Calculated properties

According to AM05, InZr2N MAX phase (remark: doubtful: it includes the strain energy of another functional's geometry) has a ΔE_f of -1.3 eV atom⁻¹.
At the r2SCAN level, Nb3CN2 in I4/mmm shows a ΔE_f of -1.0 eV atom⁻¹.
At the r2SCAN level, Ta2ZrC3 in P-3m1 shows a ΔE_f of -0.9 eV atom⁻¹.
At the PET-MAD-S 1.6+D3(BJ) (machine-learned potential) level, AlGaInN3 in P3m1 shows a ΔE_f of -0.8 eV atom⁻¹.
According to PBEsol, GaSc2YN4 in Cmmm has a ΔE_f of -1.5 eV atom⁻¹.
According to optB88-vdW, NaCs2SbCl6 double perovskite in Fm-3m has a ΔE_f of -1.8 eV atom⁻¹.
According to PBE, Al2RhTi in P4/mmm has a ΔE_f of -0.6 eV atom⁻¹.
According to PBE+D3, Hg2MgTe3 in I-4m2 has a ΔE_f of -0.3 eV atom⁻¹.
According to r2SCAN, NbHfN2 in P-6m2 has a ΔE_f of -1.5 eV atom⁻¹.
According to LDA, SnGeSe4 in I-4 has a ΔE_f of -0.2 eV atom⁻¹.
According to revPBE, TaVC2 in P-3m1 has a ΔE_f of -0.3 eV atom⁻¹.
At the PBEsol level, Cu2MoTi in P4mm shows a ΔE_f of 0.1 eV atom⁻¹.
According to PBEsol, Al2CuPt in P2/m has a ΔE_f of -0.5 eV atom⁻¹.
According to PBE, ilmenite-type zinc metatitanate in R-3 has a ΔE_f of -2.4 eV atom⁻¹. In experiments on it, the formation enthalpy is -309.1 kcal/mol, or -2.681 eV/atom (298 K).
At the PBEsol level, Ti2ZrHfN4 in P4mm shows a ΔE_f of -1.9 eV atom⁻¹.
According to AM05, Li3Si in Pm-3m has a ΔE_f of -0.1 eV atom⁻¹.
At the PBEsol level, KCuTe in P4/nmm shows a ΔE_f of -0.5 eV atom⁻¹.
According to PBEsol, CuAgSi in P6_3/mmc has a ΔE_f of 0.1 eV atom⁻¹.
At the r2SCAN level, Mo3RuN4 in P-6m2 shows a ΔE_f of -0.1 eV atom⁻¹.
According to r2SCAN+SOC, AgAl3 in P4/mmm (remark: doubtful: it includes the strain energy of another functional's geometry) has a ΔE_f of 0.0 eV atom⁻¹.
At the LDA level, half-Heusler BiCuMg in F-43m shows a ΔE_f of -0.1 eV atom⁻¹.
According to r2SCAN, In2PAs in I-42d (remark: doubtful: it includes the strain energy of another functional's geometry) has a ΔE_f of -0.4 eV atom⁻¹.
At the PBEsol level, Bi3Mg6As in Cm shows a ΔE_f of -0.3 eV atom⁻¹.
At the PET-OMAD-S (machine-learned potential) level, B2 PdCu in Pm-3m shows a ΔE_f of -0.1 eV atom⁻¹. Measurements on PdCu (Pm-3m) find a formation enthalpy of -25.3 kJ/mol.